Calculated properties

Calculations on FeMnPtNi (P2/m) with DFT-PBEsol (remark: not the ground state) yield a calculated density of 12.40 g/cm^3, a mean NN distance of 2.561 Å, a lattice parameter a of 4.406 Å, a b of 2.614 Å, a unit-cell edge length c of 4.468 Å and a cell angle beta (conventional cell) of 108.5 degrees. Calculations on GeO2 (I41/amd) with CHGNet 0.3.0+D3(BJ) (machine-learned potential) yield a volume of 11 Å³ per atom. As measured, GeO2 (P42/mnm) has a volume of 9.23 Å³/atom (diffraction). Calculations on PtS2 (P-3m1) (uniaxial strain ∥ [1-100]: +2%) with optB88-vdW (remark: without LO-TO splitting) yield a maximum zone-center phonon frequency (no LO-TO splitting) of 334 1/cm. As measured, PtS2 (P-3m1) has a highest zone-centre phonon of 343 cm⁻¹ (film, Raman). With DFT-PBE, we obtain for Ag6TeSe5 (P3m1) (-4.5% biaxial strain in the (0001) plane) a volume of 25 Å³ per atom. With MACE-MPA-0 (machine-learned potential), we obtain for InPO4 (P3121) a frequency of the lowest Γ-point optical mode (negative values denote imaginary frequencies) of 35.89 1/cm. Calculations on SnTe2 (Fd-3m) with DFT-PBEsol yield a volume of 30 Å³ per atom. Calculations on O3-NiLiO2 (+2.4% equibiaxial strain in (0001)) with DFT-PBE yield a DOS within ~0.2 eV of E_F of 0.577 states/eV per atom, a mean Fermi velocity ⟨v_F⟩ of 1.561 10⁵ m/s, a spin polarisation of the electronic states near the Fermi level of 99.99 %, a highest spin magnetic moment among all atomic sites of 0.788 Bohr magnetons, a strain energy of 9.714 meV per atom and an average in-plane stress (σ_xx + σ_yy)/2 (tensile > 0) of 7.330 GPa. With DFT-PBEsol, we obtain for vacancy-ordered double perovskite Cs2TeCl6 a directionally averaged hole effective mass (harmonic mean) of 2.099 m_e. Calculations on AlIn4N3Sb2 (Cm) with DFT-PBE yield a DOS within ~0.2 eV of E_F of 0.250 states/eV per atom. With rev-vdW-DF2, we obtain for WTaSe4 (P-6m2) a DOS within ~0.2 eV of E_F of 0.436 states/eV per atom. Calculations on AlP (Pa-3) with revTPSS yield a calculated band gap E_g of 1.2 eV. Experimentally, AlP (F-43m) has a band gap of 2.45 eV (300 K). With DFT-PBEsol, we obtain for In2Ni3PBr (R3m) (+1% equibiaxial strain in (0001)) a volume of 17 Å³ per atom. With vdW-DF-C09, we obtain for Ge2SbGaTe5 (P3m1) (+2% biaxial strain in (0001), no Poisson relaxation) a strain energy of 7.819 meV per atom and an average in-plane stress (σ_xx + σ_yy)/2 (tensile > 0) of 2.092 GPa. Calculations on Sn3Se2 (P21/m) with DFT-HSE06 yield a calculated band gap E_g of 0.0 eV. Calculations on ordered Mg0.125Zn0.875O (Pm) (uniaxial strain ∥ [001]: -1%) with DFT-PBEsol yield an average electron effective mass of 0.16 m_e. Calculations on AlGa2As3 (Imm2) with GFN1-xTB (tight binding) (remark: without LO-TO splitting) yield a maximum zone-center phonon frequency (no LO-TO splitting) of 325 1/cm. Calculations on GaAlP2 (P3m1) (at 0.5 GPa) with DFT-PBEsol yield a lattice parameter a of 3.837 Å, a unit-cell edge length c of 6.316 Å, a calculated density of 3.271 g/cm^3, a mean NN distance of 2.353 Å, a shortest center-to-vertex distance in the P coordination polyhedron of 2.352 Å and a first-shell P bond distance (max.) of 2.369 Å. With PET-OMAD-S (machine-learned potential), we obtain for ordered Cd0.5Zn0.5O (P3m1) (+2.4% biaxial strain in (0001), no Poisson relaxation) (remark: without LO-TO splitting) a maximum zone-center phonon frequency (no LO-TO splitting) of 493 1/cm. With DFT-PBEsol, we obtain for GaSc2N3 (P-3m1) (+1% biaxial strain in (0001), no Poisson relaxation) a calculated band gap E_g of 0.7 eV. Calculations on CdCl2 (R-3m) (-1% equibiaxial strain in (0001)) with PBE+D3(BJ) yield an out-of-plane strain ε_⊥ for the (0001) orientation of 0.955 %. Calculations on ordered Hf0.25Zr0.25Ti0.5N (C2/m) with SevenNet-l3i5 (machine-learned potential) yield a volume of 11 Å³ per atom. With DFT-HSE06, we obtain for AlInO3 (P63/mmc) (fixed InGaO3 cell) a calculated lowest direct band-gap energy E_dir of 3.534 eV. Calculations on Ga10MnEr2 (I4/mmm) with DFT-PBE yield a volume of 19 Å³ per atom. Calculations on Mo2WGeSi5 (Cm) (uniaxial strain ∥ [010]: -1.2%) with MACE-MPA-0 (machine-learned potential) yield a strain energy of 3.189 meV per atom and a σ (uniaxial, tension positive) of -6.180 GPa. With MACE-MPA-0 (machine-learned potential), we obtain for NbZrHf2O8 (Pmm2) a frequency of the lowest Γ-point optical mode (negative values denote imaginary frequencies) of 54.31 1/cm. With DFT-r2SCAN, we obtain for ordered Sc0.6Ga0.2Al0.2N (I4mm) (-0.75% equibiaxial strain in (001)) an out-of-plane strain ε_⊥ for the (001) orientation of 0.545 %. With SCAN, we obtain for ordered Ga0.5Al1.5S3 (R3) (+1.6% biaxial strain in (0001), no Poisson relaxation) a calculated lowest direct band-gap energy E_dir of 2.356 eV. Calculations on B7N4P3 (R3m) (+1.5% biaxial strain in the (0001) plane, other dimensions held) with GFN1-xTB (tight binding) yield a strain energy of 6.484 meV per atom and an average in-plane stress (σ_xx + σ_yy)/2 (tensile > 0) of 7.873 GPa. With MACE-MPA-0 (machine-learned potential), we obtain for TiMo (Cmmm) (+3% uniaxial strain along [001]) a frequency of the lowest Γ-point optical mode (negative values denote imaginary frequencies) of 164.1 1/cm. With MACE-MPA-0 (machine-learned potential), we obtain for Mn2BiSbO6 (R3) a volume of 13 Å³ per atom. With DFT-PBEsol, we obtain for KI (Pm-3m) a lattice parameter a of 4.232 Å, a calculated density of 3.638 g/cm^3, a mean NN distance of 3.665 Å, a shortest center-to-vertex distance in the I coordination polyhedron of 3.665 Å and a first-shell I bond distance (max.) of 3.665 Å. In experiments on KI (B1, Fm-3m), the density is 3.13 g/cm³. Calculations on HgZn2Se3 (Immm) with DFT-PBEsol yield a calculated density of 7.867 g/cm^3, a mean NN distance of 2.626 Å, a lattice parameter a of 3.817 Å, a b of 5.405 Å, a unit-cell edge length c of 11.63 Å and an average distance from the Hg site to its 6 nearest neighbors of 2.804 Å.